Computed values

| formula | space group | system | method | remark | result | experimental value |
|---|---|---|---|---|---|---|
| TaMnFe2OsGe | Cmc21 | - | r²SCAN+rVV10 | - | cell volume per atom 13.9 Å³/atom | - |
| Ga2SiTe5 | P-3m1 | - | r²SCAN+rVV10 | - | mass density 5.61 g/cm3; energy relative to the most stable decomposition products 201 meV per atom; energy of cohesion 3.00 eV/atom; D(EF) 0.50 per eV per atom | - |
| Y2Zr2O7 | Amm2 | (102) surface | r2SCAN meta-GGA | - | E_surf 0.90 J/m² | - |
| LaNbF7 | Pmmm | - | r²SCAN+rVV10 | the magnetic order is undecided | net magnetization 0.11 Bohr magnetons per atom | - |
| GeMo2N4 | Pc | - | r2SCAN meta-GGA | - | formation energy per atom -0.33 eV/atom | - |
| Ba2NiRuTe6 | P-1 | - | r2SCAN meta-GGA | - | cell volume per atom 32.2 Å³/atom | - |
| CoRuO2(BO3) | P2_1/c | - | r²SCAN+U | - | cell volume per atom 9.4 Å³/atom | - |
| Nb6Mn6BeGe5 | P-62m | - | r²SCAN+rVV10 | - | formation energy per atom -0.43 eV/atom | - |
| InGeSi | P2/m | - | r2SCAN meta-GGA | - | cell volume per atom 23.3 Å³/atom | - |
| Ni2Al3 | I4/mmm | - | r2SCAN meta-GGA | - | cell volume per atom 12.4 Å³/atom | - |
| Al6Ge5 | R-3c | - | the learned potential PET-MAD, at its own relaxed structure and not DFT's | - | MLIP-relaxed volume 20.04 Å³/atom; MLIP formation energy (MLIP-relaxed structures) 0.057 eV/atom; MLIP energy above competing phases (MLIP-relaxed structures) 57 meV per atom | - |
| MgAl2(CN2)4 | R-3m | - | DD-RSH-CAM | - | computed DD-RSH-CAM minimum direct gap minus fundamental gap 0.10 eV | - |
| Ba2SrPb2Sn4 | P-3m1 | - | r²SCAN+rVV10 | - | K0 38 GPa | - |
| ZnGeSb2(010) | Pna2_1 | - | r²SCAN+rVV10 | - | E_surf 0.63 J/m² | - |
| ordered Mg0.25Zn0.75S | R-3 | - | HSE06 hybrid DFT | - | computed lowest direct bandgap 2.64 eV | Mg0.25Zn0.75S (alloy, P63mc): band gap 3.95 eV (film, 300 K, optical transmission) |
| Ag2GaBO4 | P-1 | - | r2SCAN meta-GGA | - | mass density 6.31 g/cm3; energy relative to the most stable decomposition products 39 meV per atom; energy of cohesion 4.78 eV/atom | - |
| CaMgMnN2 | P3m1 | (0001) surface | r2SCAN meta-GGA | may be polar | E_surf 0.92 J/m² | - |
| K4HgCdAsP | R3m | - | r2SCAN meta-GGA | - | cell volume per atom 33.7 Å³/atom | - |
| Ba3CaGeN4 | P2_13 | - | r2SCAN meta-GGA | - | formation energy per atom -0.55 eV/atom | - |
| InSnBSe5 | P3 | - | r²SCAN+rVV10 | - | formation energy per atom -0.39 eV/atom | - |
| ScMn | P4/mmm | - | r2SCAN meta-GGA | - | mass density 4.27 g/cm3; energy of cohesion 3.68 eV/atom; D(EF) 0.765 per eV per atom | - |
| Y2CoVN4 | P-1 | NSP calculation | r2SCAN meta-GGA | - | mass density 6.18 g/cm3; energy of cohesion 5.84 eV/atom | - |
| Pt3P4 | Pc | - | r²SCAN+rVV10 | - | computed band gap Eg 0.00 eV | - |
| FeTiO3F | Cc | - | r²SCAN+U | - | rigidity modulus 79 GPa; Young modulus 206 GPa | - |